According to DFT (PBEsol), the (110) surface of Y5ScAl4 (P4/mmm) (5.0 Å film) has a WF of 3.08 eV.

At the AM05 level, NaLi2Rh3S6 (R-3) shows a speed of sound (longitudinal, polycrystalline) of 5.250 km/s, a polycrystalline transverse sound velocity of 2.921 km/s and an elastic Debye temperature θD of 380.9 K.

According to DFT (PBEsol), a (100) film of Ba2Ag (about 12 Å thick, with Zn for the outermost Ag) has a DOS within ~0.2 eV of EF of 1.147 states/eV per atom.

According to HSE06 hybrid DFT, the (11-20) face of BaGaIrO6 (No. 149) (7.8 Å slab) has an E_vac − E_CBM of 5.86 eV.

According to vdW-DF-cx, the (110) face of full-Heusler GaNbNi2 (6.3 Å slab) has a DOS within ~0.2 eV of EF of 0.950 states/eV per atom.

At the SG4 level, N6Nb3TaZr2 (No. 6) shows a DOS within ~0.4 eV of EF of 0.329 states/eV per atom.

At the evGW0@PBEsol level, AgScSe2 (No. 164) shows a calculated bandgap of 1.86 eV.

According to DFT (PBEsol), Va_F^× in vanadium(III) fluoride (VF3) (No. 221) (32-atom host supercell, F-rich regime) has a formation enthalpy of 5.24 eV.

At the r2SCAN meta-GGA level, Zn substituting for In in InAlB2P4 (Pmm2) (1 in 4) shows an a-axis length of 3.473 Å, a b of 7.034 Å, a lattice constant c of 5.390 Å, an average distance from the impurity site to the 4 nearest atoms of 2.332 Å and a volume change per atom of -2.276 %.

At the HSE06 hybrid DFT level, Mo_Zr (8-fold site) in Pt3Zr5 (No. 193) (substitution level 1/20) shows a substitution energy of 0.41 eV.

According to DFT-LDA, a (11-20) film of MgCu2Se2 (about 8 Å thick (on the ordered crystal's own axes)) has an E_vac − E_CBM of 4.40 eV.

According to r2SCAN meta-GGA, Na substituting for Ca (site 3 of 3) in CaGeO3 wollastonite (P-1) (1 in 6) has an a-axis length of 7.305 Å, a b of 7.620 Å, a lattice constant c of 8.081 Å, an average distance from the impurity site to the 6 nearest atoms of 2.464 Å and a volume change per atom of 0.263 %.

At the HISS level, CsLaTe2 (No. 160) shows a calculated bandgap of 2.58 eV.

According to DD-r2SCANH, Na4S3SeSr2 (No. 8) has a calculated bandgap of 4.74 eV.

At the r2SCAN meta-GGA level, the (11-20) face of C3TaVW (No. 156) (7.6 Å slab) shows an average nearest-neighbor distance of 2.026 Å, a distance between the top and bottom atomic planes of the slab of 6.338 Å and a separation of the closest pair of atoms of 1.862 Å.

According to DFT-LDA, C_Ge (6-fold site) in titanite-type CaGe2O5 (No. 15) (substitution level 1/8) (remark: doubtful: it includes the strain energy of another functional's geometry) has a substitution energy of 5.24 eV.

According to HSEsol, Ti_Sr in strontium hafnate (SrHfO3) (No. 62) (substitution level 1/8) has a calculated maximum gap around the Fermi energy of 3.162 eV, a calculated gap between the highest occupied and lowest unoccupied levels of 2.194 eV, a total spin magnetic moment of the cell of 2 μ_B and a maximum site-projected spin moment of 1.496 μ_B. As measured, SrHfO3 (Pnma) has a band gap of 6.1 eV (film, spectroscopic ellipsometry).

At the r2SCAN+SOC level, tetratantalum hafnium pentacarbide (HfTa4C5) (No. 87) shows a calculated bandgap of 0.00 eV.

According to MACE-MPA-0 (machine-learned potential), La3NOS2 (No. 12) has a G_VRH of 36.06 GPa, an E_VRH of 92.05 GPa, a Poisson's ratio (Voigt–Reuss–Hill average) of 0.276, a speed of sound (longitudinal, polycrystalline) of 4.724 km/s, a polycrystalline transverse sound velocity of 2.626 km/s and an elastic Debye temperature θD of 305.4 K.

According to r2SCAN meta-GGA, Pb_Al (site 1 of 2) in Al2InP3 (No. 146) (substitution level 1/16) has a total spin magnetic moment of the cell of 1 μ_B and a maximum site-projected spin moment of 0.176 μ_B.

According to DFT-LDA, the (110) face of InY2Zn (No. 123) (10.1 Å slab) has a WF of 3.89 eV.

According to DFT-LDA, the (101) face of SeSiY2 (No. 141) (10.3 Å slab) (remark: doubtful: it includes the strain energy of another functional's geometry) has a surface energy γ of 1.09 J m-2.

At the r2SCAN meta-GGA level, v_Hg^× (site 3 of 5) in Hg5MgSeTe5 (No. 1) (pure-element reservoirs, 36-atom supercell) shows a formation enthalpy of 1.74 eV.

According to r2SCAN+rVV10, AlCa2LaN (No. 10) has a DOS within ~0.4 eV of EF of 0.745 states/eV per atom.